Crystal, Space group, System, Theory, Cell volume per atom [Å3/atom], measured
monoclinic La5Si2O12, C2/m, -, r2SCAN, 14.3, -
α-Sr2VO4, I4/mmm, (100) plane strained biaxially by +0.8%, PBEsol, 12.9, unstrained Sr2VO4 (I4/mmm): volume = 13.22 Å³/atom (diffraction)
monoclinic Li2YLuSeS3, Pm, -, r2SCAN, 20.6, -
rhombohedral In2Al3As2Sb3, R3m, -, r2SCAN, 29.0, -
rhombohedral Ag3AuTe2, R32, -, PET-OMat-S (machine-learned potential), 26.0, Ag3AuTe2 (I4132): volume = 23.37 Å³/atom (diffraction)
triclinic BeAg2GeTe3Se, P1, (001) plane strained biaxially by -1.5%, HSE06, 26.9, -
rhombohedral SrPtCuZn, R3m, -, vdW-DF3-opt2, 21.0, -
tetragonal GeSi2, I-4m2, -, r2SCAN, 20.9, -
Ag3NbSeTe3, R3m, -, PBEsol, 25.6, -
cubic ScCu4Zn, F-43m, -, PBEsol, 13.3, -
orthorhombic ZrGeSiN4, Imma, -, PET-OMat-S (machine-learned potential), 11.0, -
tetragonal RuRh, P4/mmm, -, r2SCAN, 13.7, -
trigonal AgLi2LaP2, P-3m1, +3% uniaxial deformation along [0001], PBEsol+D3(BJ), 17.0, -
chalcopyrite CuBS2, -, (110) plane strained biaxially by +1%, r2SCAN, 14.3, -
orthorhombic In3GaNAs3, Amm2, -, r2SCAN, 23.6, -
cubic Ba4PoTe3, Pm-3m, -, r2SCAN, 44.8, -
monoclinic SnPbGe3Si3, Pm, (001) plane strained biaxially by +0.8%, WC, 25.3, -
Ga2PSb, R3m, -2.4% biaxial strain in the (0001) plane, MACE-MPA-0 (machine-learned potential), 24.3, -
B5N2PAs2, Cm, -, r2SCAN, 10.0, -
trigonal Mg4Zn4S7Se, P3m1, -, PET-OMat-S+D3(BJ) (machine-learned potential), 21.2, -
InGaBi2, P3m1, -, r2SCAN, 35.3, -
tetragonal MnZn3Te4, P-42m, -, HISS, 29.5, -
triclinic Rb2Sb2STe3, P1, -, LDA, 36.4, -
RbCO3, R-3c, -1.2% biaxial strain in the (11-20) plane, PBEsol, 19.8, unstrained RbCO3 (P21/c): volume = 15.37 Å³/atom (diffraction)
monoclinic Ti3Nb2AlRu6, C2/m, -, PBEsol, 14.4, -
IrCu2Al4, Cmmm, -, r²SCAN+SOC, 14.3, -
orthorhombic MgZn3TeS2Se, Amm2, -, PBEsol, 22.9, -
A15 V3Ge, Pm-3n, -, SevenNet-0 (machine-learned potential), 13.5, volume = 13.65 Å³/atom (diffraction)
orthorhombic ScWB2, Amm2, -, SevenNet-l3i5 (machine-learned potential), 11.4, -
monoclinic Lu2Cu2S2TeSe, Cm, -, r2SCAN, 22.3, -
orthorhombic CaLaAuNi, Amm2, -, LDA, 22.7, -
hexagonal Ti4CuC2Sb, P-6m2, -, PET-OMat-S (machine-learned potential), 14.1, -